SSe3Zn4 [P3m1], (0001) plane strained biaxially by -1% by r²SCAN (remark: without LO-TO splitting) → highest-frequency Γ mode without LO–TO splitting 319 cm⁻¹
delta-Al3Ni2, +2.25% [0001]/[11-20] shear strain by MEAM (force field) (remark: without LO-TO splitting) → highest-frequency Γ mode without LO–TO splitting 420 cm⁻¹
CaFH3K2 [Immm], (001) plane strained biaxially by +0.5% by PBEsol (remark: without LO-TO splitting) → highest-frequency Γ mode without LO–TO splitting 1251 cm⁻¹
GeSi3V2W2 [Pm] by PET-OMAD-S (machine-learned potential) (remark: without LO-TO splitting) → highest-frequency Γ mode without LO–TO splitting 440 cm⁻¹
dinitrogen oxide (N2O) [Pnma], under 2 GPa pressure by rVV10 (remark: without LO-TO splitting) → highest-frequency Γ mode without LO–TO splitting 2241 cm⁻¹
As5BGa4 [I-4m2], under uniaxial strain of +2% in the [100] direction, other dimensions fixed by r²SCAN (remark: without LO-TO splitting) → highest-frequency Γ mode without LO–TO splitting 566 cm⁻¹
2H-niobium(IV) sulfide, under uniaxial strain of +3% in the [11-20] direction, other dimensions fixed by r²SCAN+D3(BJ) (remark: without LO-TO splitting) → highest-frequency Γ mode without LO–TO splitting 392 cm⁻¹; vs experiment: unstrained NbS2 (3-layer polytype, R3m): highest zone-centre phonon 450 cm⁻¹ (Raman spectroscopy)
CdCl6CsY [P312] by r²SCAN (remark: without LO-TO splitting) → highest-frequency Γ mode without LO–TO splitting 260 cm⁻¹